First-principles data

Q: What does GGA-PBE give for rhombohedral Fe₃CrO₆ (R3, #146) (-2% equibiaxial strain in (0001))?
A: The a-axis lattice constant is 4.917 Å, the unit-cell parameter c is 14.07 Å, the crystallographic density D_x is 5.336 g/cm³, the average nearest-neighbour interatomic distance is 1.918 Å, the shortest Cr nearest-neighbour distance is 1.914 Å and the distance from Cr to its farthest first-shell neighbor is 1.996 Å.

Q: What does GGA-PBE give for tetragonal ordered InP₀.₅As₀.₅ (I-42d, #122) (uniaxial [001] strain of +1.5%)?
A: The a-axis lattice constant is 6.041 Å, the unit-cell parameter c is 12.31 Å, the crystallographic density D_x is 4.962 g/cm³, the average nearest-neighbour interatomic distance is 2.613 Å, the shortest As nearest-neighbour distance is 2.673 Å and the distance from As to its farthest first-shell neighbor is 2.673 Å.

Q: What does DFT-LDA give for rhombohedral TaLi₂SbO₆ (R3, #146)?
A: The a-axis lattice constant is 5.083 Å, the unit-cell parameter c is 13.61 Å, the crystallographic density D_x is 6.747 g/cm³, the average nearest-neighbour interatomic distance is 1.949 Å, the shortest Sb nearest-neighbour distance is 1.956 Å and the distance from Sb to its farthest first-shell neighbor is 1.999 Å.

Q: What does GGA-PBE give for kyanite (Al₂SiO₅)?
A: The a-axis lattice constant is 5.644 Å, the lattice parameter b is 7.214 Å, the unit-cell parameter c is 7.944 Å, the crystallographic density D_x is 3.534 g/cm³, the average nearest-neighbour interatomic distance is 1.734 Å and the minimum Al–neighbor distance d_min is 1.836 Å.
Experimentally, Al2SiO5 (P-1) has a = 7.12, b = 7.848, c = 5.574 Å (single crystal, single-crystal X-ray diffraction, on the paper's own axes) and a density of 3.6 g/cm³ (kyanite, from specific gravity).

Task: estimate the PBE+U result for orthorhombic MoCr₆Ca₄O₁₆ (Fmm2, #42).
Answer: a-axis lattice constant 13.20 Å, lattice parameter b 13.39 Å and unit-cell parameter c 10.36 Å

Q: What does r²SCAN give for tetragonal SrHfO₃ (strontium hafnate) (P4/mbm, #127) (uniaxial [110] strain of +1.5%)?
A: The a-axis lattice constant is 5.778 Å, the unit-cell parameter c is 4.122 Å, the crystallographic density D_x is 7.582 g/cm³, the average nearest-neighbour interatomic distance is 2.185 Å, the shortest Sr nearest-neighbour distance is 2.646 Å and the distance from Sr to its farthest first-shell neighbor is 2.889 Å.
Measurements on unstrained SrHfO3 (perovskite) find a density of 7.74 g/cm³ (from unit-cell volume).

Task: estimate the GGA-PBEsol result for PdNiSi2 (Pmn21) (-3.6% biaxial strain in the (010) plane).
Answer: a-axis lattice constant 3.275 Å, lattice parameter b 5.599 Å, unit-cell parameter c 5.612 Å, crystallographic density D_x 7.141 g/cm³, average nearest-neighbour interatomic distance 2.312 Å and shortest Ni nearest-neighbour distance 2.286 Å

Task: estimate the GGA-PBEsol result for ZrSiS (P4/nmm) (+2.4% biaxial strain in the (001) plane).
Answer: a-axis lattice constant 3.607 Å, unit-cell parameter c 7.894 Å, crystallographic density D_x 4.894 g/cm³, average nearest-neighbour interatomic distance 2.638 Å, shortest Si nearest-neighbour distance 2.551 Å and distance from Si to its farthest first-shell neighbor 2.812 Å
Experimentally, unstrained ZrSiS (tetragonal, P4/nmm) has a = 3.55 Å and a density of 4.91 g/cm³ (directly measured density).

Task: estimate the PBE+U result for monoclinic TaMnNaO₅ (C2/c, #15).
Answer: a-axis lattice constant 7.023 Å, lattice parameter b 9.311 Å, unit-cell parameter c 7.461 Å and β (conventional cell) 115.7 degrees

Q: What does GGA-PBE give for rhombohedral ordered Mg₀.₅Zn₀.₅O (R3m, #160) (+2% equibiaxial strain in (0001))?
A: The a-axis lattice constant is 3.336 Å, the unit-cell parameter c is 15.69 Å, the crystallographic density D_x is 4.008 g/cm³, the average nearest-neighbour interatomic distance is 2.003 Å, the shortest Zn nearest-neighbour distance is 2.007 Å and the distance from Zn to its farthest first-shell neighbor is 2.032 Å.

Task: estimate the GGA-PBEsol result for pyrochlore yttrium hafnate (Fd-3m, #227).
Answer: a-axis lattice constant 10.39 Å, crystallographic density D_x 7.668 g/cm³, average nearest-neighbour interatomic distance 2.108 Å, shortest Y nearest-neighbour distance 2.249 Å and distance from Y to its farthest first-shell neighbor 2.484 Å

Q: What does GGA-PBEsol give for trigonal LaSbIn₂O₆ (P-3m1, #164) (under 3 GPa pressure)?
A: The a-axis lattice constant is 3.721 Å, the unit-cell parameter c is 12.27 Å, the crystallographic density D_x is 6.617 g/cm³, the average nearest-neighbour interatomic distance is 2.153 Å, the shortest In nearest-neighbour distance is 2.083 Å and the distance from In to its farthest first-shell neighbor is 2.148 Å.

Task: estimate the GGA-PBEsol result for TaNbNi2Si4 (Pmmm) (at 2.5 GPa).
Answer: a-axis lattice constant 3.753 Å, lattice parameter b 4.638 Å, unit-cell parameter c 6.112 Å, crystallographic density D_x 7.861 g/cm³, average nearest-neighbour interatomic distance 2.349 Å and average Ni-site bond length (12 nearest neighbors) 2.634 Å

Task: estimate the GGA-PBEsol result for C15 Cu₂Mg (under 5 GPa pressure).
Answer: a-axis lattice constant 6.842 Å, crystallographic density D_x 6.278 g/cm³, average nearest-neighbour interatomic distance 2.558 Å, shortest Cu nearest-neighbour distance 2.419 Å, distance from Cu to its farthest first-shell neighbor 2.419 Å and change in cell volume -4.227 %
Experimentally, Cu2Mg (Fd-3m) at ambient pressure has a density of 5.76 g/cm³ (single crystal, 298 K). Experimentally, Cu2Mg (Cu2Mg type (C15), Fd-3m) at ambient pressure has a = 7.01 Å.

Task: estimate the GGA-PBE result for titanium dioxide (anatase).
Answer: a-axis lattice constant 3.803 Å, unit-cell parameter c 9.713 Å, crystallographic density D_x 3.777 g/cm³ and average nearest-neighbour interatomic distance 1.948 Å
Measurements on it find a = 3.782, c = 9.502 Å (anatase, single crystal, diffraction) and a density of 3.87 g/cm³ (anatase).

Task: estimate the GGA-PBE result for trigonal Sn₂Ge₅Si₅ (P3m1, #156) (uniaxial [11-20] strain of +3%).
Answer: a-axis lattice constant 4.101 Å, unit-cell parameter c 19.99 Å, crystallographic density D_x 4.151 g/cm³, average nearest-neighbour interatomic distance 2.467 Å, shortest Si nearest-neighbour distance 2.354 Å and distance from Si to its farthest first-shell neighbor 2.625 Å

Q: What does r²SCAN give for monoclinic Ni₂PdCoSi₈ (Cm, #8) (under 1.5 GPa pressure)?
A: The a-axis lattice constant is 12.74 Å, the lattice parameter b is 3.815 Å, the unit-cell parameter c is 6.679 Å, the crystallographic density D_x is 5.261 g/cm³, the average nearest-neighbour interatomic distance is 2.310 Å and the shortest Si nearest-neighbour distance is 2.284 Å.

Task: estimate the GGA-PBEsol result for tetragonal ordered Sn₀.₁Si₀.₄Ge₀.₅ (I-4m2, #119) (uniaxial [001] strain of +2%).
Answer: a-axis lattice constant 3.972 Å, unit-cell parameter c 28.82 Å, crystallographic density D_x 4.339 g/cm³, average nearest-neighbour interatomic distance 2.436 Å, shortest Ge nearest-neighbour distance 2.412 Å and distance from Ge to its farthest first-shell neighbor 2.593 Å

Task: estimate the PBE+U result for tetragonal Zn₈Cd₃Eu (I4₁/amd, #141).
Answer: a-axis lattice constant 11.20 Å and unit-cell parameter c 7.147 Å

Q: What does GGA-PBEsol give for chalcopyrite copper gallium diselenide (-0.8% equibiaxial strain in (001))?
A: The a-axis lattice constant is 5.530 Å, the unit-cell parameter c is 11.19 Å, the crystallographic density D_x is 5.653 g/cm³, the average nearest-neighbour interatomic distance is 2.391 Å, the shortest Ga nearest-neighbour distance is 2.430 Å and the distance from Ga to its farthest first-shell neighbor is 2.430 Å.
Experimentally, unstrained CuGaSe2 (I-42d) has a = 5.618 Å. Experimentally, unstrained CuGaSe2 (chalcopyrite, I-42d) has a density of 5.56 g/cm³.

Q: What does GGA-PBEsol give for orthorhombic NiPtGe₂ (Pmc2₁, #26) (uniaxial [010] strain of +2.4%)?
A: The a-axis lattice constant is 3.527 Å, the lattice parameter b is 6.117 Å, the unit-cell parameter c is 5.477 Å, the crystallographic density D_x is 11.21 g/cm³, the average nearest-neighbour interatomic distance is 2.400 Å and the shortest Ge nearest-neighbour distance is 2.384 Å.

Task: estimate the r²SCAN result for tetragonal ordered SrHf₀.₅Ti₀.₅O₃ (P4/mmm, #123).
Answer: a-axis lattice constant 4.027 Å, unit-cell parameter c 7.990 Å, crystallographic density D_x 6.376 g/cm³ and average nearest-neighbour interatomic distance 2.138 Å

Task: estimate the r²SCAN result for monoclinic ordered Zr₀.₂₅Ti₀.₇₅O₂ (P2, #3) (uniaxial [001] strain of +1.6%).
Answer: a-axis lattice constant 4.633 Å, lattice parameter b 5.551 Å, unit-cell parameter c 5.057 Å, crystallographic density D_x 4.633 g/cm³, average nearest-neighbour interatomic distance 1.895 Å and shortest O nearest-neighbour distance 1.865 Å

Task: estimate the GGA-PBE result for monoclinic LaLuO₃ (lanthanum lutetium oxide) (P2₁/m, #11).
Answer: a-axis lattice constant 5.881 Å, lattice parameter b 3.753 Å, crystallographic density D_x 8.230 g/cm³, average nearest-neighbour interatomic distance 2.242 Å and β (conventional cell) 90.90 degrees